Calculated properties

HfZrNb₂O₈ (hafnium zirconium niobium oxide) in P2/m, no. 10, +1.6% uniaxial strain along [001] by PET-OMat-S (machine-learned potential) => average volume per atom 10.9 Å^3/atom
barium zirconium oxide (BaZrO₃) in I4/mcm, no. 140 by MACE-MPA-0 (machine-learned potential) => average volume per atom 15.4 Å^3/atom; vs observed: BaZrO3 (Pm-3m): volume 14.73 Å³/atom (diffraction)
HfVN2 in P-6m2 by SevenNet-l3i5 (machine-learned potential) => average volume per atom 10.3 Å^3/atom
ZrSiC2 in Cm by LDA => average volume per atom 12.1 Å^3/atom
Al4O5 in Cmcm by MACE-MPA-0 (machine-learned potential) => average volume per atom 9.9 Å^3/atom
ScSi2VO8 in I-4m2 by PBE => average volume per atom 10.1 Å^3/atom
FePtNi2 in Fm-3m by r2SCAN+rVV10 (remark: doubtful: a missing or small moment may come from starting with too little spin, or none) => average volume per atom 11.6 Å^3/atom
6H-SiC in P63mc, started as P63mc (form 1) by r²SCAN => average volume per atom 10.3 Å^3/atom; vs observed: volume 10.36 Å³/atom (6-layer polytype, diffraction)
Nb₃AlC₂ (niobium aluminum carbide) in P6₃/mmc, no. 194, +2% biaxial strain in the (0001) plane by PBEsol => average volume per atom 13.5 Å^3/atom
L12 TaCo3 in Pm-3m, at 4.5 GPa by r²SCAN => average volume per atom 11.6 Å^3/atom; vs observed: TaCo3 (Pm-3m) at ambient pressure: volume 12.36 Å³/atom (diffraction)
SnSb₂O₄ in R3̄m, no. 166, at 2 GPa by PBE+D3(BJ) => average volume per atom 15.4 Å^3/atom
AlBNP in P3m1, no. 156 by PBE => average volume per atom 11.6 Å^3/atom
Ta₂Nb₂AsP₃ in Pmm2, no. 25 by PBEsol => average volume per atom 15.9 Å^3/atom
γ-trisilicon tetranitride in Fd3̄m, no. 227, at 6 GPa by PET-MAD-S 1.6 (machine-learned potential) => average volume per atom 8.1 Å^3/atom; vs observed: Si3N4 (P63/m) at ambient pressure: volume 10.39 Å³/atom (150 K, diffraction)
AlN in P63/mmc, +0.75% uniaxial strain along [11-20] by PBEsol => average volume per atom 8.5 Å^3/atom; vs observed: unstrained AlN (P63mc): volume 10.43 Å³/atom (diffraction)
Cr4MoCAs4 in P3m1 by PBEsol => average volume per atom 12.9 Å^3/atom
Hg₃S₂Se in P3m1, no. 156 by PET-OMat-S (machine-learned potential) => average volume per atom 28.2 Å^3/atom
AuInSeTe in P3m1, no. 156, at 2 GPa by PBE => average volume per atom 30.2 Å^3/atom
PtPd₂NiSi₄ (platinum palladium nickel silicide) in Pm, no. 6 by PBE => average volume per atom 14.4 Å^3/atom
MgGeO₂ in Cmc2₁, no. 36 by rev-vdW-DF2 => average volume per atom 12.0 Å^3/atom
InAl₃N₄ (indium aluminum nitride) in Cm, no. 8, -3% uniaxial strain along [010] by r²SCAN => average volume per atom 11.4 Å^3/atom
TiNiAl2 in Fm-3m, at 4.5 GPa by CHGNet 0.3.0 (machine-learned potential) => average volume per atom 13.5 Å^3/atom
HfZrO4 in I41/a by PBE => average volume per atom 11.4 Å^3/atom
cotunnite-type barium dihydride by optB88-vdW => average volume per atom 18.5 Å^3/atom; vs observed: volume 18.54 Å³/atom (diffraction)